DFT results

Formula, Space group, Case, Functional, Remark, Result, experiment
beta-K2SO4-type Cs₂SeO₄, -, -, r2SCAN meta-GGA, -, electron Frohlich coupling 4.45; electron polaron binding 117 meV; electron polaron mass 1.6 m_e; mean longitudinal polar phonon 25 meV, -
NdGaO3, Pnma, at 300 K, r2SCAN meta-GGA, -, cubic forces at classical thermal displacements percent of harmonic 14; four phonon percent of heat carrying phonons scattering 4; tunnelling percent of conductivity 8, -
Hf₃Pd₄Bi₂Sb₂, I4̄2m, at 600 kelvin, r2SCAN meta-GGA, -, median free path (heat carriers) 49 nm; median speed (heat carriers) 1.9 km/s; median lifetime (heat carriers) 23 ps, -
monoclinic HfMo₂O₈, C2/c, p-type conduction, HSE06 + SOC, -, highest power factor over relaxation time (300 K) 15 ×10¹⁰ W/(m K² s); highest power factor over relaxation time (600 K) 20 ×10¹⁰ W/(m K² s); highest power factor over relaxation time (900 K) 20 ×10¹⁰ W/(m K² s), -
ZrSnSi₂O₇, C2, -, r2SCAN meta-GGA, -, elastic constant (C44) 71.4 GPa; elastic constant (C55) 87.2 GPa; elastic constant (C66) 49.3 GPa; elastic constant (C15) -9.2 GPa; elastic constant (C25) 27.6 GPa; elastic constant (C35) 14.6 GPa, -
Ba₂Nb₆O₁₅(TeO₃)₂, C2/m, n-type carriers, HSE06 + SOC, -, Seebeck coefficient at 300 K (doping 1e+18 per cm³) -608 μV/K; Seebeck coefficient at 300 K (doping 1e+19 per cm³) -412 μV/K; Seebeck coefficient at 300 K (doping 1e+20 per cm³) -240 μV/K; Seebeck coefficient at 300 K (doping 1e+21 per cm³) -99 μV/K, -
Tl3VS4, I-43m, -, r2SCAN meta-GGA, signs depend on the cell's orientation, second-harmonic coefficient (d14) 17.6 pm/V, -
MgZnTe₂, Cm, -, r2SCAN and r2SCAN+rVV10, -, highest polar longitudinal frequency 301 cm-1, -
Ga2GeO4, Ama2, holes, HSE06 + SOC, -, highest power factor over relaxation time (300 K) 13 ×10¹⁰ W/(m K² s); highest power factor over relaxation time (600 K) 18 ×10¹⁰ W/(m K² s); highest power factor over relaxation time (900 K) 20 ×10¹⁰ W/(m K² s), -
BiMg₂O₂(PO₄), Pnma, -, r2SCAN meta-GGA, -, static permittivity 11.5, -
CaAl2S4, Pnma, at 300 K, r2SCAN meta-GGA, -, frequency below which heat is carried (50%) 58 cm-1; frequency below which heat is carried (90%) 169 cm-1, -
Sr₂Ge₃O₈, C2/m, -, r2SCAN meta-GGA, -, isochoric specific heat at 298 K 0.465 J/(g K), -
zircon-type ScAsO₄, -, at 600 kelvin, r2SCAN meta-GGA, -, lattice thermal conductivity within one 100 nm grain (a) 4.0 W/(m K); lattice thermal conductivity within one 100 nm grain (b) 4.0 W/(m K); lattice thermal conductivity within one 100 nm grain (c) 4.9 W/(m K), -
Pr₂O₂(CN₂), P3̄m1, -, r2SCAN meta-GGA, -, highest phonon frequency 2199 cm-1; highest longitudinal phonon frequency at gamma 2199 cm-1; mean phonon frequency 433 cm-1; Debye temperature of the mean phonon frequency 830 K; widest phonon gap 715 cm-1; zero point energy 80.5 meV/atom, -
Zn₂Ge₃O₈, C2/m, at 600 kelvin, r2SCAN meta-GGA, -, lattice thermal conductivity 5.3 W/(m K); isotopically pure lattice thermal conductivity 5.3 W/(m K); lattice thermal conductivity in 100 nm grains 3.9 W/(m K); lattice thermal diffusivity 1.4 mm²/s; isochoric heat capacity 3.65 MJ/(m³ K); heat capacity weighted anharmonic linewidth percent of frequency 4.4, -
calcite-type VBO₃, -, at 300 kelvin, r2SCAN+U, -, lattice thermal conductivity within one 100 nm grain (a) 21 W/(m K); lattice thermal conductivity within one 100 nm grain (b) 21 W/(m K); lattice thermal conductivity within one 100 nm grain (c) 19 W/(m K), -
CuScAs₂O₇, C2, -, r2SCAN meta-GGA, -, energy of formation -1.79 eV/atom, -
SrHg₂Sn₂, C2/m, n-type carriers, r2SCAN + SOC, "The undoped crystal's own electrons and holes change the coefficient by 10 μV/K or more up to 10²¹ per cm³ at 300 K, up to 10²¹ at 600 K and up to 10²¹ at 900 K, and the second set's often at heavier doping and lower temperature too. Those values hang on the overlap, and on giving electrons and holes the same relaxation time. r2SCAN can close a real gap", Seebeck coefficient at 600 K (doping 1e+18 per cm³) -8 μV/K; Seebeck coefficient at 600 K (doping 1e+19 per cm³) -8 μV/K; Seebeck coefficient at 600 K (doping 1e+20 per cm³) -8 μV/K; Seebeck coefficient at 600 K (doping 1e+21 per cm³) -7 μV/K, -
Ga₂SeS₂, Imm2, -, HSE06 + SOC, -, undoped Seebeck coefficient (900 K) -463 μV/K, -
Rh₆SnSb, Fm3̄m, -, r2SCAN meta-GGA, -, highest phonon energy 29 meV, -
K₃BiO₄, P1̄, at 300 kelvin, r2SCAN meta-GGA, -, median free path (heat carriers) 14 nm; median speed (heat carriers) 2.0 km/s; median lifetime (heat carriers) 6.5 ps, -
Ge₂Sb₂Se₅, P3̄m1, n-type carriers, HSE06 + SOC, -, "highest power factor over relaxation time (with a coefficient of at least 100 microvolt per K, 600 K) 22 ×10¹⁰ W/(m K² s); highest power factor over relaxation time (with a coefficient of at least 100 microvolt per K, 900 K) 26 ×10¹⁰ W/(m K² s)", -
Na2MnP5O15, P21/m, -, r2SCAN+U and HSE06, -, electronic permittivity 2.47; ionic permittivity 3.20; refractive index 1.57; birefringence 0.032; reflectance below the gap 0.049; electronic polarisability 23.5 Å³ per formula unit, -
NdMg₁₂, I4/mmm, -, r2SCAN meta-GGA, -, percent change of axes for 1 percent of volume (a) 0.33; percent change of axes for 1 percent of volume (c) 0.35, -
SrBiO₂Cl, Cmcm, at 600 kelvin, r2SCAN meta-GGA, -, median free path (heat carriers) 4.3 nm; median speed (heat carriers) 2.2 km/s; median lifetime (heat carriers) 2.6 ps, -
CaCo₃V₄O₁₂, P1, -, r2SCAN+U, -, rms displacement along one axis at 0 K (Ca) 0.051 Å; rms displacement along one axis at 0 K (Co) 0.049 Å; rms displacement along one axis at 0 K (V) 0.037 Å; rms displacement along one axis at 0 K (O) 0.055 Å, -
tellurite (TeO₂), -, -, r2SCAN+rVV10, without LO-TO splitting, top optical phonon 716 cm-1, "TeO2 (P41212): highest zone-centre phonon = 786 cm⁻¹ (at 85 K, by Raman scattering, on a single crystal)"
La3CoO6, Cmc21, -, r2SCAN+U and HSE06, -, static permittivity 17.9, -
Ba₂MgS₃, Pnma, -, r2SCAN+rVV10, -, nearest neighbours (Mg–S) 2.43 Å; nearest neighbours (Ba–S) 3.10 Å, -
LiHoO₂, P2₁/c, n-type carriers, r2SCAN + SOC, -, Seebeck coefficient at 900 K (doping 1e+18 per cm³) -540 μV/K; Seebeck coefficient at 900 K (doping 1e+19 per cm³) -343 μV/K; Seebeck coefficient at 900 K (doping 1e+20 per cm³) -161 μV/K, -
CaIrO3, Pnma, -, r2SCAN meta-GGA, -, volume 11.4 Å³/atom, CaIrO3 (Cmcm): volume = 11.34 Å³/atom (diffraction)
SrBe₃O₄, P6̄2c, -, r2SCAN meta-GGA, -, rms displacement along one axis at 298 K (Sr) 0.075 Å; rms displacement along one axis at 298 K (Be) 0.070 Å; rms displacement along one axis at 298 K (O) 0.078 Å, -